DFT results

Q: What does DFT-PBEsol give for intermetallic PtIn4 (Im-3m, #229) (remark: doubtful)?
A: The V/N is 24.8 Å3/atom.

Q: What does DFT-PBE give for intermetallic Ga2Pb (Fd-3m, #227) (fixed Au2Pb cell)?
A: The calculated band gap is 0.00 eV.

Task: estimate the DFT-PBE result for CaZrO3 (calcium zirconium oxide) (P4mm, #99) (remark: doubtful: the cell is unstable against strain in DFT).
Answer: c11 222.4 GPa, c12 57.05 GPa, c13 83.70 GPa, c33 94.61 GPa and c44 -15.38 GPa

Experimentally, MgI2 (P-3m1) has a volume of 34.18 Å³/atom (150 K, diffraction).
Q: What does PBE+D3(BJ) give for MgI2 (R-3m)?
A: The V/N is 33.6 Å3/atom.

Task: estimate the PET-MAD-S 1.6+D3(BJ) (machine-learned potential) result for Si2CGe (I-42d) (+2% biaxial strain in the (001) plane, other dimensions held) (remark: without LO-TO splitting).
Answer: maximum zone-center phonon frequency (no LO-TO splitting) 652 cm⁻¹

Q: What does DFT-PBE give for MgZn4CdO6 (magnesium zinc cadmium oxide) (P3m1, #156) ((0001) plane strained biaxially by +1.6%)?
A: The strain energy per atom is 3.605 meV atom⁻¹ and the mean biaxial stress (tension positive) is 2.735 GPa.

Task: estimate the DFT-PBEsol result for BaCd2Sb2 (barium cadmium antimonide) (P-3m1, #164).
Answer: V/N 31.4 Å3/atom

Task: estimate the PW91 result for Ti3CN2 (P-3m1, #164).
Answer: density of states N(E) averaged over approximately E_F ± 0.4 eV 0.343 states/eV per atom